First-principles data

Compound; Space group; Case; Functional; Result; experiment
GaSb; F-43m; on the lattice of InSb; r2SCAN; bulk modulus 17 GPa; unstrained GaSb (zincblende, F-43m): bulk modulus 56 GPa
FeB-type MnB; Pnma; -; PBEsol; volume 8.1 Å³/atom; volume 8.59 Å³/atom (300 K, diffraction)